DFT results

Q: What does DFT-r2SCAN give for SrHf2CoP4 (Cmmm, #65)?
A: The volume per atom is 19.8 Å3/atom.

Task: estimate the DFT-r2SCAN result for RbNdTa2O6 (Pmma, #51).
Answer: volume per atom 13.1 Å3/atom

Task: estimate the DFT-r2SCAN result for ScIn3O3 (P4/mmm, #123).
Answer: volume per atom 15.8 Å3/atom

Task: estimate the DFT-r2SCAN result for Au2RuO5 (Imma, #74).
Answer: volume per atom 14.3 Å3/atom

Task: estimate the r²SCAN+rVV10 result for As4Te4 (C2/c, #15) (no spin).
Answer: volume per atom 31.1 Å3/atom

Task: estimate the r²SCAN+rVV10 result for LaYNiS5 (C2/m).
Answer: volume per atom 20.7 Å3/atom

Task: estimate the r²SCAN+rVV10 result for Mg5Se3 (P4/mmm).
Answer: volume per atom 21.0 Å3/atom

Q: What does DFT-HSE06 give for WMoO6 (I212121, #24)?
A: The volume per atom is 16.7 Å3/atom.

Q: What does DFT-r2SCAN give for Ag2NbO3 (P-1, #2)?
A: The volume per atom is 14.6 Å3/atom.

Q: What does r²SCAN+rVV10 give for In2SiTe5 (C2, #5)?
A: The volume per atom is 34.5 Å3/atom.

Q: What does DFT-r2SCAN give for Cr2GaGe (P21)?
A: The volume per atom is 14.9 Å3/atom.

Q: What does r²SCAN+rVV10 give for ScInSe3 (I4mm, #107)?
A: The volume per atom is 25.1 Å3/atom.

Q: What does r²SCAN+U give for NiPtGeO5 (P-1, #2)?
A: The volume per atom is 11.1 Å3/atom.

Task: estimate the DFT-r2SCAN result for Cu2Ge2O5 (C2, #5).
Answer: volume per atom 10.4 Å3/atom

Q: What does DFT-r2SCAN give for TaGa2Ge2 (Cmcm, #63)?
A: The volume per atom is 18.4 Å3/atom.

When AgSbO3 (Fd-3m) is measured, the volume is 13.44 Å³/atom (298 K, diffraction).
Task: estimate the DFT-r2SCAN result for AgSbO3 (silver metaantimonate) (Pn-3, #201).
Answer: volume per atom 13.9 Å3/atom

Task: estimate the r²SCAN+U result for CaMg6V5O12 (Cm, #8).
Answer: volume per atom 10.0 Å3/atom

Task: estimate the r²SCAN+rVV10 result for LaScSb (I4/mmm, #139) (no spin).
Answer: volume per atom 28.5 Å3/atom

Task: estimate the DFT-r2SCAN result for Ca4O3 (Pm-3m, #221).
Answer: volume per atom 16.4 Å3/atom

Q: What does r²SCAN+U give for Ni2ZrO5 (P21/c, #14)?
A: The volume per atom is 10.4 Å3/atom.

Q: What does r²SCAN+U give for Cr2VO6 (P42/mnm)?
A: The volume per atom is 9.6 Å3/atom.

Q: What does DFT-r2SCAN give for Ag24Au5 (I-43m, #217)?
A: The volume per atom is 17.7 Å3/atom.

In experiments on MnO (Fm-3m), the volume is 10.96 Å³/atom (diffraction).
Task: estimate the r²SCAN+U result for MnO (manganous oxide) (Pca21, #29).
Answer: volume per atom 13.5 Å3/atom

Task: estimate the DFT-r2SCAN result for CuBS2 (C222).
Answer: volume per atom 14.1 Å3/atom